We ran PET-OMat-S (machine-learned potential) on tetragonal ZrOS (P4/nmm) (-1.5% biaxial strain in the (001) plane) and found that its volume is 13.7 Å³ per atom. In the lab, unstrained ZrOS (P213) shows a volume of 15.40 Å³/atom (diffraction).
When orthorhombic ordered Ge0.5Si0.5O2 (Fmmm) is calculated with SevenNet-0 (machine-learned potential), the volume is 19.7 Å³ per atom.
When Ti6O (P-31m) is calculated with GGA-PBEsol, the volume is 14.8 Å³ per atom. Measurements on it find a volume of 15.43 Å³/atom (diffraction).
When In2SbBi (R3m) is calculated with DFT-LDA, the volume is 34.7 Å³ per atom.